DFT results

alpha-Al2O3 (space group R-3c), at 15 GPa
functional: PET-MAD-S 1.6 (machine-learned potential)
average volume per atom: 8.1 A^3/atom
experiment: Al2O3 (R-3c) at ambient pressure: volume 8.49 Å³/atom (298 K, diffraction)

MgZnO2 (space group Pmn21), +0.8% biaxial strain in the (001) plane
functional: HSE06@PBE
calculated electronic band gap: 3.52 eV
experiment: MgZnO2 (alloy, P63mc): band gap 4.5 eV (film)

HfTiB₄ (space group P6/mmm), uniaxial [0001] strain of +2.4%
functional: PBEsol
softest optical mode frequency at q = 0 (negative if unstable): 218.2 cm⁻¹

CsCrOF₃ (space group Pbam)
functional: PBE+U
largest local spin magnetic moment μ_spin: 2.150 μB

WMo (space group R-3m), at 3 GPa
functional: PBEsol
ΔV/V: -1.048 %

Ge₂VBiS₅ (space group P3m1), pressurized to 3 GPa
functional: HSEsol
net magnetic moment μ: 0.22 μB/atom

FeNbSe4 (space group P2/m), at 1 GPa
functional: PBEsol
density of electronic states g(E) within roughly 0.2 eV on either side of the Fermi level: 0.642 states/eV per atom
largest local spin magnetic moment μ_spin: 0.000 μB

B3 TiC
functional: LDA (VWN)
hole effective mass (harmonic mean over directions): 0.883 m₀

Zn₂HfGeO₆ (space group R3)
functional: WC
average volume per atom: 10.6 A^3/atom

Ta₃Mn₃Sb₂ (space group Pmm2), +1.2% (010) biaxial strain
functional: PBE
a-axis length: 5.136 Å
unit-cell parameter b: 5.171 Å
unit-cell edge length c: 5.105 Å
density: 11.65 g/cm3
average distance from each atom to its closest neighbor: 2.621 Å
shortest center-to-vertex distance in the Sb coordination polyhedron: 2.776 Å

6H-SiC, +1% (101̄0) biaxial strain
functional: PET-OMat-S (machine-learned potential)
E_strain: 3.368 meV atom⁻¹
mean in-plane stress (negative in compression): 5.071 GPa

YSi3 (space group Pm-3m), at 10 GPa
functional: PBE
average volume per atom: 16.1 A^3/atom